DFT results

Compound, Symmetry, System, Theory, Remark, Result, experiment
ordered PtGe0.5Si0.5, #26, -, PBEsol, -, density of states within about 0.2 eV of the Fermi level 0.238 states/eV per atom, -
ordered W0.5Mo0.5S2, #187, at 1 gigapascals, PBE+D3(BJ), without LO-TO splitting, highest zone-center phonon 470 cm⁻¹, -
NbW, Cmmm, -, RPBE, -, density of states at the Fermi level 0.659 states/eV per atom; mean Fermi velocity 7.191 10⁵ m/s, -
KLi6BiO6, #166, +1.5% [1-100] uniaxial strain, PBEsol, doubtful, hole mass (harmonic mean over directions) 1.711 m_e, -
rutile SnO2, #136, "+2% biaxial strain parallel to (001), zero out-of-plane strain", PBE, without LO-TO splitting, highest zone-center phonon 661 cm⁻¹, "unstrained SnO2 (rutile, P42/mnm): highest zone-centre phonon 779.2 cm⁻¹ (powder, Raman)"
WTe2, -, nanosheet, PBEsol, without LO-TO splitting, highest zone-center phonon 249 cm⁻¹, -
ordered W0.5Mo0.5, #65, -, AM05, doubtful, mean Fermi velocity 7.991 10⁵ m/s, -
B4N3P, Amm2, -, GFN1-xTB (tight binding), doubtful: the gap is so narrow that the bands may be inverted, electron effective mass 0.79 electron masses, -
CoSi, #62, -, PBEsol, -, density of states within about 0.2 eV of the Fermi level 0.554 states/eV per atom; spin polarisation near the Fermi level -10.74 %; largest spin moment on one atom 0.186 μB, -
ordered GeS0.5Se0.5, #166, -, LDA, -, shear modulus (Hill average) 52.72 GPa; Young's modulus (Hill average) 127.4 GPa; elastic constant C11 139.6 GPa; elastic constant C12 29.20 GPa; elastic constant C13 49.93 GPa; elastic constant C33 116.6 GPa, -
wurtzite CdS, -, -2.4% [11-20] uniaxial strain, WC, -, "energy relative to the unstrained cell 2.153 meV/atom; uniaxial stress, positive in tension -1.164 GPa", -
CSi7, #6, -, GFN1-xTB (tight binding), -, volume 18.9 Å³ per atom, -
BiSbSeTe2, -, sheet, LDA, doubtful, electron affinity 4.93 eV, -
IrCuAl2, P4/mmm, at 4 GPa, LAK, -, calculated band gap 0.00 eV, -
WS2, #205, -, AM05, -, density of states within about 0.4 eV of the Fermi level 1.008 states/eV per atom, -
W3AlC2, #194, -0.8% [0001] uniaxial strain, LDA, -, density of states within about 0.4 eV of the Fermi level 0.646 states/eV per atom, -
ordered Sn0.5Si0.5O2, #3, +0.75% [010] uniaxial strain, PBEsol, doubtful, hole mass (harmonic mean over directions) 4.956 m_e, -
Sn2FeNbO6, #123, -, PBEsol, -, formation energy -1.69 eV per atom, -
MgSe, #186, -, PBE, -, lowest optical phonon at the zone centre (negative if imaginary) 42.32 cm⁻¹, -
MnCu7Sb4, #38, -1% [001] uniaxial strain, PBE, -, "density of states within about 0.4 eV of the Fermi level 0.396 states/eV per atom; spin polarisation near the Fermi level -15.15 %; largest spin moment on one atom 3.139 μB; energy relative to the unstrained cell 0.523 meV/atom; uniaxial stress, positive in tension -0.963 GPa", -
ordered AlP0.5As0.5, #156, -0.8% [0001] uniaxial strain, PBEsol, without LO-TO splitting, highest zone-center phonon 417 cm⁻¹, -
Na2O, #225, "+2.4% biaxial strain parallel to (110), zero out-of-plane strain", PBEsol, -, static dielectric constant 8.1, unstrained Na2O (Fm-3m): static permittivity 15 (at 450 MHz)
TiNbAl6, P4/mmm, -, PBEsol, -, lowest optical phonon at the zone centre (negative if imaginary) 158.7 cm⁻¹, -
ordered Ga0.8Al0.2As, #82, (001) in-plane biaxial strain of -1.6%, HSE06, -, calculated band gap 1.67 eV, "Ga0.8Al0.2As (alloy, F-43m): band gap 1.7 eV (film, host layers of quantum well solar cell)"